DFT results

DFT-r2SCAN gives MnCs₂F₆ (Fm-3m) a density of 4.04 g/cm³, an energy above competing phases of -65 meV/atom and a cohesive energy of 4.12 eV/atom. Measurements on MnCs2F6 (Fm-3m) find a density of 4.068 g/cm³ (K2PtCl6 type, X-ray density). the learned potential PET-MAD, at its own relaxed structure and not DFT's predicts that Cu₆NaSiAs₂ (Cm) has a volume in a learned potential, at its own relaxed structure of 16.74 Å³ per atom, a formation energy in a learned potential, at its own relaxed structures of -0.040 eV per atom and an energy above rivals in a learned potential, at its own relaxed structures of 136 meV per atom. r2SCAN+U gives CrF₄ (I4₁) a calculated band gap of 1.09 eV. DFT-HSE06 gives BiKS₂ (Fd-3m) a calculated least direct gap of 2.29 eV. Measurements on BiKS2 (alloy, Fm-3m) find a band gap of 1.23 eV (diffuse reflectance). DFT-r2SCAN predicts that Cu₁₀PaSr (R3m) has a density of 8.91 g/cm³, an energy above competing phases of 64 meV/atom, a cohesive energy of 3.92 eV/atom and a states at Fermi level of 0.62 per eV per atom. r2SCAN+rVV10 gives NaAs₂O₃Cl (R3m) a formation energy of -1.49 eV per atom. r2SCAN+rVV10 predicts that Li3Tl3Gd2F12 (P1) (remark: the magnetic order is undecided) has a largest atomic moment of 6.82 μB, a magnetisation of 0.53 T and a lead of parallel spins over the best other order of 0.0 meV per magnetic atom. r2SCAN+rVV10 predicts that ZnK₂SiS₄ (C2) has a formation energy of -1.19 eV per atom.